{"formula": "Ga2SbP", "sg": "P-4m2", "xc": "revPBE+D3(BJ)", "remark": "doubtful: it includes the strain energy of another functional's geometry", "ΔH_mix relative to GaSb (F-43m) and GaP (F-43m) [meV/atom]": 63.57}
{"formula": "ordered Sn0.8Ge0.2Se0.2Te0.8 (11-20) surface", "sg": "No. 160", "case": "8.7 Å film", "xc": "DFT (r2SCAN)", "avg. NN distance rNN [Å]": 2.845, "slab thickness between the outermost nuclei [Å]": 6.722, "smallest interatomic separation [Å]": 2.574}
{"formula": "Ga2AlN3", "sg": "Cm", "xc": "r²SCAN+D3(BJ)", "volume per atom [Å³/atom]": 11.0}
{"formula": "Ga2AlInAsSb3", "sg": "Cm", "xc": "vdW-DF-cx", "formation energy from the elements [eV per atom]": -0.15}
{"formula": "Ag3Cd (100) surface", "sg": "No. 58", "case": "7.5 Å film", "xc": "DFT (PBEsol)", "avg. NN distance rNN [Å]": 2.845, "slab thickness between the outermost nuclei [Å]": 6.143, "smallest interatomic separation [Å]": 2.825}
{"formula": "ZnSnO3 (001) surface", "sg": "No. 12", "case": "17.4 Å film", "xc": "DFT (PBE)", "electron affinity (EA) [eV]": 6.22}
{"formula": "CoNiGeSi", "sg": "Pmm2", "xc": "DFT (PBE)", "remark": "doubtful: it includes the strain energy of another functional's geometry", "formation energy from the elements [eV per atom]": -0.26}
{"formula": "Cd2ZnTe3", "sg": "No. 156", "xc": "hybrid DFT (HSE06)", "calculated largest gap near EF [eV]": 1.636, "calculated E_LUMO − E_HOMO [eV]": 1.636}
{"formula": "NaNbO3", "sg": "R3c", "case": "(11-20) surface, 5.5 Å film", "xc": "SevenNet-0 (machine-learned potential)", "surface energy per unit area [J m-2]": 0.58}
{"formula": "alpha-PbO", "sg": "P4/nmm", "xc": "DFT-LDA", "calculated VBM–CBM gap [eV]": 1.03, "experimental value": "band gap = 1.9 eV (tetragonal, indirect)"}
{"formula": "GaAl5N6", "sg": "Cm", "case": "C substituting for N (site 6 of 6), 16.7% C", "xc": "DFT (PBE)", "unit-cell edge length a [Å]": 16.68, "cell length b [Å]": 3.111, "unit cell dimension c [Å]": 5.139, "average of the 4 shortest interatomic distances from the doping site [Å]": 2.004, "volume change per atom [%]": 2.652}
{"formula": "Cd3Ag3Sn2", "sg": "No. 25", "xc": "DFT (PBE)", "volume per atom [Å³/atom]": 22.1}
{"formula": "ZrTiSeS3O2", "case": "freestanding sheet", "xc": "HSEsol", "calculated VBM–CBM gap [eV]": 1.58}
{"formula": "delafossite CuInO2 (10-10) surface", "case": "3.9 Å film", "xc": "RPBE", "work function φ [eV]": 5.41}
{"formula": "Ga2BiSbTe6", "case": "freestanding sheet", "xc": "AM05", "remark": "doubtful", "electron affinity (EA) [eV]": 4.27}
{"formula": "ordered Ge1.5Si1.5N4", "sg": "No. 6", "case": "Al on the Si site (Al_Si) (site 1 of 3), 1 in 6", "xc": "DFT (PBE)", "remark": "doubtful", "total spin magnetic moment of the cell [μ_B]": 0.079, "max. atomic spin moment ms [μ_B]": 0.158}
{"formula": "Janus SnSSe", "sg": "No. 156", "case": "freestanding sheet, 4 layers", "xc": "PBE+D3(BJ)", "hole eff. mass (directional harmonic avg.) [m₀]": 0.423}
{"formula": "HfSiTe (100) surface", "sg": "No. 129", "case": "3.7 Å film", "xc": "MACE-MPA-0 (machine-learned potential)", "surface energy per unit area [J m-2]": 1.10}
{"formula": "YZnPO", "sg": "R-3m", "xc": "DFT (PBEsol)", "volume per atom [Å³/atom]": 16.0}
{"formula": "L11 PtPd (11-20) surface", "sg": "No. 166", "case": "9.6 Å film", "xc": "EAM (force field)", "surface energy per unit area [J m-2]": 2.21}
{"formula": "2H-WTe2", "case": "freestanding sheet, 2 layers", "xc": "rVV10", "electron affinity (EA) [eV]": 3.82}
{"formula": "TiWN2", "sg": "P-6m2", "case": "(11-20) surface, 8.5 Å film", "xc": "DFT (PBE)", "DOS near EF (about ±0.2 eV) [states/eV per atom]": 0.534}
{"formula": "Hf3P2S3", "sg": "No. 189", "xc": "optB88-vdW", "calculated VBM–CBM gap [eV]": 0.00}
{"formula": "ordered In0.5Ga0.5S", "case": "freestanding sheet", "xc": "DFT (PBEsol)", "calculated VBM–CBM gap [eV]": 2.26}
{"formula": "PdPb2 (101) surface", "sg": "No. 140", "case": "6.8 Å film", "xc": "MACE-MPA-0 (machine-learned potential)", "surface energy per unit area [J m-2]": 0.51}
{"formula": "MoP2", "sg": "No. 12", "xc": "MACE-MPA-0 (machine-learned potential)", "bulk modulus B [GPa]": 167, "experimental value": "MoP2 (Cmc21): bulk modulus = 238 GPa (equation-of-state fit to compression data)"}
{"formula": "MoSiC2", "sg": "No. 156", "case": "neutral vacancy on the Si sublattice (V_Si) (site 2 of 2), 32-atom cell", "xc": "DFT (PBEsol)", "DOS near EF (about ±0.4 eV) [states/eV per atom]": 0.432}
{"formula": "CoNiSi2", "sg": "Pmc21", "xc": "DFT (PBEsol)", "unit-cell edge length a [Å]": 3.095, "cell length b [Å]": 5.757, "unit cell dimension c [Å]": 5.201, "density ρ [g/cm3]": 6.228, "avg. NN distance rNN [Å]": 2.256, "smallest interatomic separation [Å]": 2.240}
{"formula": "NbRuAl2 (100) surface", "sg": "No. 119", "case": "5.9 Å film", "xc": "DFT (PBE)", "work function φ [eV]": 4.51}
{"formula": "Sr2NbTiO6", "sg": "No. 123", "case": "neutral vacancy on the O sublattice (V_O) (next to 1 Nb and 1 Ti), 30-atom cell", "xc": "DFT (PBEsol)", "DOS near EF (about ±0.4 eV) [states/eV per atom]": 0.306}
{"formula": "ordered Sn0.75Ge0.25C", "sg": "No. 6", "xc": "PET-OMat-S (machine-learned potential)", "formation energy from the elements [eV per atom]": 0.73}
{"formula": "TiSSe", "sg": "No. 164", "case": "Br on the S site (Br_S), 1 in 8", "xc": "rev-vdW-DF2", "substitution energy E_sub [eV]": -0.19}